Mo3ReS8 (space group Pmm2) (-3% biaxial strain in the (010) plane, other dimensions held) was studied in DFT-r2SCAN, where its density of states within about 0.4 eV of the Fermi level equals 0.213 states/eV per atom. Ta2NbSe2Te4 (space group Cm, No. 8) (+1.5% [001] uniaxial strain) was studied in PBE+D3(BJ), where its density of states within about 0.2 eV of the Fermi level equals 0.335 states/eV per atom, its energy relative to the unstrained cell equals 0.794 meV/atom and its uniaxial stress, positive in tension equals 0.841 GPa. Within DFT-PBEsol, Ga4NPAs2 (space group Amm2, No. 38) (ordered, space group Imm2, 50% unlike pairs) is found to have a volume of 19 Å³/atom. Ca2TiPbO6 (space group P4/mmm) was studied in MACE-MPA-0 (machine-learned potential), where its lowest optical phonon at the zone centre (negative if imaginary) equals -257.4 cm⁻¹. Within PET-MAD-S 1.6 (machine-learned potential), CdZnO2 (space group R3m, No. 160) is found to have a lowest optical phonon at the zone centre (negative if imaginary) of 63.37 cm⁻¹. W3PtS8 (space group P-6m2, No. 187) was studied in PBE+D3(BJ), where its density of states within about 0.4 eV of the Fermi level equals 0.248 states/eV per atom. Li5Cl4Br (space group I4/mmm, No. 139) (at p = 4 GPa) was studied in DFT-PBEsol, where its lattice constant a equals 3.525 Å, its lattice constant c equals 24.85 Å, its density equals 2.759 g/cm³, its mean distance to the nearest neighbour equals 2.435 Å, its shortest distance from Li to its first shell of neighbours equals 2.407 Å and its longest distance from Li to its first shell of neighbours equals 2.595 Å. Within DFT-r2SCAN, LaAg (space group Pm-3m, No. 221) is found to have a volume of 28 Å³/atom. As measured, it has a volume of 26.58 Å³/atom (diffraction). Within GW (G0W0@PBE), B2AsSb (space group P-4m2) (+2% biaxial strain in the (001) plane, other dimensions held) is found to have a calculated smallest direct gap of 1.292 eV. HgMg3S2Te2 (space group P3m1) was studied in PET-OMat-S (machine-learned potential), where its volume equals 29 Å³/atom. Within DFT-PBE, LuHgSn (space group F-43m) is found to have a volume of 28 Å³/atom. InGa3P4 (space group R3m, No. 160) (+1.2% [1-100] uniaxial strain) was studied in DFT-PBE, where its mean electron mass equals 0.08 m_e.